Calculated properties

[RS-DDH] AgLiCdSiSe4 [I-4]: median energy of optical transitions = 6.310 eV
[DFT (PBEsol)] Sc6IrCo5 [Cmmm], (010) surface plane, 6.6 Å thick layer: work function φ = 4.02 eV
[r2SCAN+D3(BJ)] N5S5Cl [C2/c], Se_Cl, site fraction 1/4: substitution energy E_sub = 2.51 eV
[r2SCAN+D3(BJ)-ATM] Ca2Pd6Sn [P-3], neutral V_Pd, 27 atoms per supercell: density of states N(E) averaged over approximately EF ± 0.4 eV = 0.364 states/eV per atom
[SevenNet-l3i5 (machine-learned potential)] MnNi6Zn [P4/mmm], Cu_Zn, site fraction 1/4: substitution energy E_sub = 0.69 eV
[r2SCAN meta-GGA] Magnéli phase Ti6O11, S_O (site 3 of 11), site fraction 1/22: a-axis lattice constant = 5.639 Å, cell parameter along the b axis = 7.317 Å, c = 9.715 Å, mean distance between the dopant and its 3 nearest neighbours = 2.273 Å, relative variation of the volume per atom = 3.674 %
[r2SCAN+D3(BJ)] AlTe [C2/m]: modulus of rigidity (Hill average) = 15.52 GPa, E_VRH = 38.43 GPa, Poisson's ratio (Voigt–Reuss–Hill average) = 0.238
[PET-MAD-S 1.6 (machine-learned potential)] ordered Sr0.7Ca0.3 [P-1]: incompressibility = 12 GPa
[DFT (PBEsol)] MgAu5Al2 [Cmmm] (remark: doubtful: it relaxed to a cell whose proportions differ from the given one's by over 8%): density of states N(E) averaged over approximately EF ± 0.4 eV = 0.238 states/eV per atom, ΔE_mix vs. I4/mmm Mg3Al and I4/mmm Au3Al = -161.2 meV per atom
[HSE03] Mn2AuC [R-3m], (11-20) surface plane, 5.8 Å thick layer: net magnetization = 1.70 μB/atom
[DFT (PBEsol)] PtSbSe [Pmn21], (110) surface, 9.6 Å film: density of states N(E) averaged over approximately EF ± 0.2 eV = 0.426 states/eV per atom
[HSE06 hybrid DFT] Ca2LaZn3 [P4/mmm] (remark: doubtful: it includes the strain energy of another functional's geometry): E_f = -0.24 eV per atom
[DFT (PBEsol)] Mg2Ir5AlB2 [P4/mbm], neutral C interstitial, 40-atom cell: density of states N(E) averaged over approximately EF ± 0.4 eV = 0.229 states/eV per atom
[HSE06 hybrid DFT] Pb4SnSe4Te [R-3m], (11-20) surface, 4.3 Å film: computed bandgap energy = 1.91 eV [lab value: bulk Pb4SnSe4Te (alloy, Fm-3m): band gap 0.14 eV (300 K, handbook value)]
[PET-OMat-S (machine-learned potential)] Al6B2N2As5P [P1]: incompressibility = 87 GPa
[HSE06 hybrid DFT] Hf2Ti2BiSb [I4mm]: density of states N(E) averaged over approximately EF ± 0.2 eV = 0.475 states/eV per atom